Simulation summary

formula, symmetry, system, experiment, method, remark, result
Sn2Ge6TeSSe6, Cm, -, -, rVV10, -, mh* (harmonic average over directions) 0.424 m₀; formation energy referenced to the Pm phases of SnGe₃SSe₃ and SnGe₃TeSe₃ 6.233 meV/atom
tetragonal WGe₂(100) surface, I4/mmm, film thickness 6.7 Å, -, GGA-PBEsol, doubtful: it includes the strain energy of another functional's geometry, γ_surf 2.30 J/m^2
TiN, -, "neutral V_Ti defect, 32-atom cell, Ti-rich growth conditions", -, PET-MAD-S 1.6 (machine-learned potential), -, energy of formation 3.27 eV
rhombohedral ScVNO(112̄0) surface, R3m, film thickness 4.5 Å, -, GGA-PBE, doubtful: it includes the strain energy of another functional's geometry, γ_surf 2.04 J/m^2
trigonal In₃GaTeSe₃, P3m1, "Sb_Te defect, sublattice concentration 1/4", -, rev-vdW-DF2, doubtful, total spin magnetic moment of the cell 0.001 μB; maximum atom-resolved spin moment 0.000 μB
TiAu2, I4/mmm, -, volume = 16.74 Å³/atom (diffraction), PET-OMat-S (machine-learned potential), -, V/N 17.1 A^3/atom
rhombohedral Zr₂N₂ClBr, R3m, "two-dimensional crystal, 3-layer-thick film", -, DFT-LDA, doubtful, valence band maximum below the vacuum level 6.84 eV
WMoO6, Pm, "sheet, 1 layer", -, rev-vdW-DF2, -, energy of cleavage 0.30 J/m^2
orthorhombic In₃NPAs, Imm2, -, -, SevenNet-0 (machine-learned potential), without LO-TO splitting, maximum zone-center phonon frequency (no LO-TO splitting) 367 cm⁻¹
rhombohedral ordered GaSe₀.₅S₀.₅, R3m, "As_S defect (site 1 of 2), sublattice concentration 1/8", -, r²SCAN+D3(BJ), -, substitutional energy 1.89 eV
BAs, -, "O_As defect in a sheet, sublattice concentration 1/16", -, GGA-PBEsol, -, substitutional energy -0.31 eV
hexagonal LaYH₆O₆, P6̄, -, -, r2SCAN meta-GGA, -, calculated largest spacing between adjacent energy levels near the Fermi level 4.281 eV; calculated energy separation between the highest filled and lowest empty states 4.281 eV
Al2NP, P3m1, "(11-20) surface, 6.9 Å film", -, HSEsol, -, calculated band gap Eg 2.36 eV
monoclinic W₃GeSi₅, Cm, -, -, GGA-PBE, -, lattice parameter a 8.573 Å; lattice parameter b 3.248 Å; lattice constant c 9.754 Å
monoclinic CaBaHfZrO₆, Pm, -, -, SevenNet-0 (machine-learned potential), -, V/N 14.6 A^3/atom
LiTiO2, -, "(001) film, about 8 Å thick, with Fe for the outermost Ti", -, GGA-PBEsol, -, average nearest-neighbour interatomic distance 1.994 Å; thickness between the outermost atoms 6.765 Å; distance from a substituted site to the nearest host atom in the film 2.014 Å